Calculations on Si2CGe (#160) with GGA-PBEsol yield an a of 3.347 Å and a cell length c of 18.24 Å.

With GGA-PBEsol, we obtain for a germanium-on-indium substitution (GeIn) in ordered In0.25Al0.25Ga0.5As0.75Sb0.25 (#1) (1 out of 4) an a of 4.169 Å, a lattice parameter b of 7.182 Å, a cell length c of 7.206 Å, an average nearest-neighbor distance at the 4-coordinate dopant site of 2.524 Å and a volume change per atom of -0.537 %.

Calculations on ordered InGa0.5Al0.5S3 (#8) with GGA-PBEsol yield an a of 13.05 Å, a lattice parameter b of 3.654 Å, a cell length c of 9.997 Å, a density of 3.958 g/cm3, a nearest-neighbor distance averaged over all atoms of 2.381 Å and a lattice angle β of the conventional cell of 114.1 degrees.

Calculations on Pd2Si (I4/mmm) (under +1.5% of biaxial strain in the (001) plane) with GGA-PBEsol yield an a of 4.062 Å and a cell length c of 5.535 Å.

Calculations on a copper-on-platinum substitution (CuPt) in MnFePtNi5 (#71) (1 out of 4) with GGA-PBEsol yield an a of 5.050 Å, a lattice parameter b of 5.052 Å, a cell length c of 7.083 Å, an average nearest-neighbor distance at the 12-coordinate dopant site of 2.484 Å and a volume change per atom of -1.270 %.

Calculations on zinc-blende InSb (F-43m) with GGA-PBEsol yield an a of 6.523 Å, a density of 5.661 g/cm3, a nearest-neighbor distance averaged over all atoms of 2.825 Å and an average nearest-neighbor distance around In (CN = 4) of 2.825 Å. Experiment gives InSb (F-43m) a = 6.47 Å (single crystal, 300 K) and a density of 5.775 g/cm³ (298 K).

With GGA-PBE, we obtain for Si4C3Ge (#215) an a of 4.687 Å.

With PBE+D3(BJ), we obtain for NbWTe4 (#8) an a of 13.52 Å, a lattice parameter b of 3.585 Å and a cell length c of 6.195 Å.

With r²SCAN, we obtain for a gallium-on-silicon substitution (GaSi) (site 2 of 3) in NbSi3C4 (#156) (1 out of 12) an a of 3.154 Å, a cell length c of 10.62 Å, an average nearest-neighbor distance at the 4-coordinate dopant site of 2.018 Å and a volume change per atom of 1.319 %.

Calculations on a nitrogen-on-oxygen substitution (NO) (site 2 of 4) in Ru3IrO8 (#47) (doped with 6.25% nitrogen) with GGA-PBE yield an a of 3.135 Å, a lattice parameter b of 6.411 Å, a cell length c of 6.403 Å, an average nearest-neighbor distance at the 3-coordinate dopant site of 1.918 Å and a volume change per atom of 0.093 %.

Calculations on Sn substituting for P (site 4 of 6) in In3GaAl2P6 (P3m1) (16.7% Sn) with GGA-PBEsol yield an a of 4.005 Å, a cell length c of 20.60 Å, an average nearest-neighbor distance at the 4-coordinate dopant site of 2.797 Å and a volume change per atom of 4.540 %.

Calculations on a bismuth-on-silicon substitution (BiSi) (next to 5 Co, 2 Ru and 6 Si) in RuCo3Si4 (#146) (doped with 12.5% bismuth) with GGA-PBE yield an a of 6.590 Å, a cell length c of 8.010 Å, an average nearest-neighbor distance at the 13-coordinate dopant site of 2.771 Å and a volume change per atom of 8.244 %.

Calculations on ordered ScSbS1.5Te1.5 (#8) with PBE+D3(BJ) yield an a of 19.59 Å, a lattice parameter b of 3.925 Å, a cell length c of 7.022 Å, a density of 5.061 g/cm3, a nearest-neighbor distance averaged over all atoms of 2.657 Å and a lattice angle β of the conventional cell of 99.02 degrees.

Calculations on Cd2HgS2Te (P3m1) with GGA-PBEsol yield an a of 4.286 Å and a cell length c of 10.55 Å.

With PBE+D3(BJ), we obtain for Sb2SeTe2 (#160) an a of 4.187 Å, a cell length c of 29.02 Å, a density of 6.532 g/cm3, a nearest-neighbor distance averaged over all atoms of 2.948 Å and an average spacing between adjacent layers of 9.674 Å.

With GGA-PBEsol, we obtain for ScZnInO4 (R3m) an a of 3.395 Å, a cell length c of 26.38 Å, a density of 5.471 g/cm3, a nearest-neighbor distance averaged over all atoms of 2.025 Å and an average nearest-neighbor distance around In (CN = 6) of 2.218 Å.

With GGA-PBEsol, we obtain for WRuO4 (#65) an a of 6.754 Å, a lattice parameter b of 6.829 Å, a cell length c of 2.782 Å, a density of 9.031 g/cm3, a nearest-neighbor distance averaged over all atoms of 1.956 Å and a minimum nearest-neighbour distance of 1.923 Å.

Calculations on BeBr2 (P3121) with GGA-PBE yield an a of 6.251 Å and a cell length c of 7.116 Å.

With GGA-PBEsol, we obtain for a silver-on-nickel substitution (AgNi) in CsCl-type NiMn (1 out of 16) an a of 2.887 Å, an average nearest-neighbor distance at the 8-coordinate dopant site of 2.576 Å and a volume change per atom of 1.900 %.

Calculations on a lead-on-aluminum substitution (PbAl) (site 2 of 4) in ordered AlSe0.75S0.25 (#156) (doped at 1 in 16, biaxially strained by +3% in the (0001) plane) with PBE+D3(BJ) yield an a of 3.794 Å, a cell length c of 15.92 Å, an average nearest-neighbor distance at the 4-coordinate dopant site of 2.760 Å and a volume change per atom of 0.391 %.

With GGA-PBEsol, we obtain for ordered Cd0.25Hg0.25Zn0.5S (#8) (at a (10-10) biaxial strain of +1%) an a of 6.751 Å, a lattice parameter b of 3.977 Å and a cell length c of 13.22 Å.

Calculations on Sb8Se5S7 (Pm) with r2SCAN+D3(BJ) yield an a of 11.29 Å, a lattice parameter b of 3.891 Å and a cell length c of 11.78 Å.

With r²SCAN, we obtain for fergusonite YNbO4 an a of 7.083 Å, a lattice parameter b of 10.98 Å, a cell length c of 5.093 Å, a density of 5.527 g/cm3, a nearest-neighbor distance averaged over all atoms of 1.952 Å and a lattice angle β of the conventional cell of 131.8 degrees. Experimentally, it has a = 7.645, b = 10.999, c = 5.317 Å (structure refinement by Weitzel & Schröcke, on the paper's own axes) and a density of 5.52 g/cm³.

With r²SCAN, we obtain for a silver-on-iridium substitution (AgIr) in cubic Laves phase YIr2 (1 out of 16) an a of 7.567 Å, an average nearest-neighbor distance at the 6-coordinate dopant site of 2.721 Å and a volume change per atom of 0.759 %.

Calculations on a vanadium-on-titanium substitution (10-fold site) in ordered TiPtGe0.5Si0.5 (#160) (biaxial ε∥ = -0.8% in (0001) ({111} in cubic indices), 1/8 substitution) with GGA-PBE yield an a of 4.168 Å, a cell length c of 20.69 Å, an average nearest-neighbor distance at the 10-coordinate dopant site of 2.798 Å and a volume change per atom of -0.214 %.

Calculations on trigonal Se (#152) with r2SCAN+D3(BJ) (remark: doubtful) yield an a of 4.318 Å. Experimentally, it has a = 4.355, c = 4.949 Å (diffraction).

With GGA-PBE, we obtain for ScAlO3 (R3c) an a of 5.111 Å, a cell length c of 13.32 Å, a density of 3.963 g/cm3, a nearest-neighbor distance averaged over all atoms of 1.928 Å and a minimum nearest-neighbour distance of 1.891 Å. Experiment gives ScAlO3 (perovskite, Pnma) a density of 4.28 g/cm³.

With PBE+D3(BJ), we obtain for Hf3Ta2S6Se4 (#156) an a of 3.537 Å and a cell length c of 29.44 Å.

Calculations on LiBiPb2O6 (#146) with GGA-PBEsol yield an a of 5.761 Å and a cell length c of 14.58 Å.

With GGA-PBEsol, we obtain for CaNi4PbSi2 (#187) an a of 3.898 Å and a cell length c of 9.427 Å.

With GGA-PBEsol, we obtain for a hafnium-on-zirconium substitution (HfZr) in ZrGeTe (#129) (doped with 6.25% hafnium) an a of 3.865 Å, a cell length c of 8.454 Å, an average nearest-neighbor distance at the 9-coordinate dopant site of 2.919 Å and a volume change per atom of -0.133 %.

Calculations on an indium-on-hafnium substitution (InHf) in ordered Hf0.5Zr0.5O2 (#50) (1 out of 4) with r²SCAN yield an a of 5.115 Å, a lattice parameter b of 5.194 Å, a cell length c of 5.106 Å, an average nearest-neighbor distance at the 4-coordinate dopant site of 2.113 Å and a volume change per atom of 1.649 %.